{"compound": "FeIr7", "space_group": "Fm-3m", "method": "mBEEF", "remark": "not the ground state", "magnetic moment [μB/atom]": 0.54}
{"compound": "tetragonal CrLi₈", "space_group": "I4/mmm, no. 139", "method": "DFT (r2SCAN)", "magnetic moment [μB/atom]": 0.54}
{"compound": "Heusler MnFe₂Si", "expt.": "saturation moment per atom = 0.4625 μB (2 K, spontaneous magnetization)", "method": "DFT (LDA)", "magnetic moment [μB/atom]": 0.75}
{"compound": "rhombohedral BaSr₂Mn₂O₈", "space_group": "R3m, no. 160", "method": "LDA+U", "magnetic moment [μB/atom]": 0.31}
{"compound": "tetragonal TiPdCuAu", "space_group": "I-4m2, no. 119", "method": "DFT-PBEsol", "magnetic moment [μB/atom]": 0.11}
{"compound": "monoclinic Fr₂MnCdBrCl₅", "space_group": "Cm, no. 8", "method": "LDA+U", "magnetic moment [μB/atom]": 0.50}
{"compound": "tetragonal Co₂MnAl", "space_group": "P4/mmm, no. 123", "expt.": "Co2MnAl (Fm-3m): saturation moment per atom = 1.002 μB (polycrystal, 4.2 K, magnetisation at 70 kOe)", "method": "PBEsol+SOC", "magnetic moment [μB/atom]": 1.01}
{"compound": "trigonal LiFeF₆", "space_group": "P312, no. 149", "system": "in the LiRuF₆ lattice", "method": "DFT (r2SCAN)", "magnetic moment [μB/atom]": 0.38}
{"compound": "tetragonal CrCo₂GaC", "space_group": "P4/mmm, no. 123", "method": "DFT (LDA)", "magnetic moment [μB/atom]": 0.51}
{"compound": "monoclinic LaFe₂Si", "space_group": "C2/m, no. 12", "method": "DFT (LDA)", "magnetic moment [μB/atom]": 0.75}
{"compound": "orthorhombic FeCoPt₂Ni₄", "space_group": "C222, no. 21", "method": "r2SCAN+rVV10", "magnetic moment [μB/atom]": 1.15}
{"compound": "monoclinic gadolinium orthotantalate (GdTaO₄)", "space_group": "P2/c, no. 13", "system": "under +4.5% shear between [010] and [100]", "expt.": "unstrained GdTaO4 (C2/c): saturation moment per atom = 1.147 μB (powder, saturating magnetisation at 2 K and 9 T)", "method": "M06-SX", "magnetic moment [μB/atom]": 1.17}
{"compound": "rhombohedral vanadium(IV) sulfide (VS₂)", "space_group": "R-3m, no. 166", "system": "+1.6% equibiaxial strain in (0001)", "method": "r2SCAN+D3(BJ)", "magnetic moment [μB/atom]": 0.31}
{"compound": "orthorhombic V₅Fe₂Ru", "space_group": "Cmmm, no. 65", "method": "DFT-PBEsol", "magnetic moment [μB/atom]": 0.07}
{"compound": "trigonal Ba₃FeBi₂O₉", "space_group": "P-3m1, no. 164", "system": "under +2.25% shear between [11-20] and [1-100]", "method": "r2SCAN+rVV10", "magnetic moment [μB/atom]": 0.30}
{"compound": "orthorhombic chromium thiobromide (CrSBr)", "space_group": "Pmmn, no. 59", "expt.": "saturation moment per atom = 0.9167 μB (orthorhombic layered van der Waals, single crystal, in a saturating field, magnetization)", "method": "HISS", "magnetic moment [μB/atom]": 1.00}
{"compound": "tetragonal LiNiBr₄", "space_group": "I-4, no. 82", "method": "DFT (r2SCAN)", "remark": "not the ground state", "magnetic moment [μB/atom]": 0.50}
{"compound": "cubic BaFeO₃", "space_group": "Pm-3m, no. 221", "system": "-2.25% equibiaxial strain in (001)", "expt.": "unstrained BaFeO3 (cubic perovskite, Pm-3m): saturation moment per atom = 0.7 μB (powder, in a saturating field, magnetisation)", "method": "LDA+U", "magnetic moment [μB/atom]": 0.80}
{"compound": "VSe2", "space_group": "Pbca", "method": "DFT-PBEsol", "magnetic moment [μB/atom]": 0.36}
{"compound": "rhombohedral BaSrLaRuO₆", "space_group": "R3, no. 146", "method": "PBEsol+SOC", "remark": "not the ground state", "magnetic moment [μB/atom]": 0.30}
{"compound": "tetragonal NaPVO₄", "space_group": "I-4, no. 82", "method": "DFT (LDA)", "magnetic moment [μB/atom]": 0.43}
{"compound": "Mn3Ga", "space_group": "Fm-3m", "expt.": "Mn3Ga (cubic D0_3, Fm-3m): saturation moment per atom = 0.133 μB (film, 300 K, on V-buffered MgO, possible atomic disorder)", "method": "r2SCAN-L", "magnetic moment [μB/atom]": 0.00}
{"compound": "HfCo2Ag", "space_group": "P4/mmm", "method": "LDA+SOC", "magnetic moment [μB/atom]": 0.19}
{"compound": "FeAuNi", "space_group": "I4mm", "method": "DFT-PBEsol", "magnetic moment [μB/atom]": 1.14}
{"compound": "tetragonal FeAu₂Rh", "space_group": "I-4m2, no. 119", "system": "at a pressure of 4 GPa", "method": "hybrid DFT (HSE06)", "magnetic moment [μB/atom]": 1.11}
{"compound": "tetragonal MnCuAl₂", "space_group": "P4/mmm, no. 123", "method": "DFT (LDA)", "magnetic moment [μB/atom]": 0.53}
{"compound": "rhombohedral MgLa₂VO₆", "space_group": "R-3, no. 148", "method": "r2SCAN+D3(BJ)", "magnetic moment [μB/atom]": 0.10}
{"compound": "tetragonal iron diantimonide (FeSb₂)", "space_group": "I4/mcm, no. 140", "method": "TM", "magnetic moment [μB/atom]": 0.74}
{"compound": "rhombohedral nickel cyanamide (NiCN₂)", "space_group": "R-3m, no. 166", "system": "-4.5% equibiaxial strain in (0001)", "method": "DFT (LDA)", "magnetic moment [μB/atom]": 0.00}
{"compound": "spinel MgV₂O₄", "space_group": "Fd-3m, no. 227", "system": "-1.6% uniaxial strain parallel to [001]", "method": "r2SCAN+rVV10", "remark": "not the ground state", "magnetic moment [μB/atom]": 0.57}
{"compound": "trigonal TaMoS₃Te", "space_group": "P3m1, no. 156", "system": "-2% equibiaxial strain in (0001)", "method": "r2SCAN+SOC", "remark": "doubtful: a missing or small moment may come from starting with too little spin, or none", "magnetic moment [μB/atom]": 0.01}
{"compound": "tetragonal manganese aluminum (MnAl)", "space_group": "P4/mmm, no. 123", "method": "BEEF-vdW", "magnetic moment [μB/atom]": 0.95}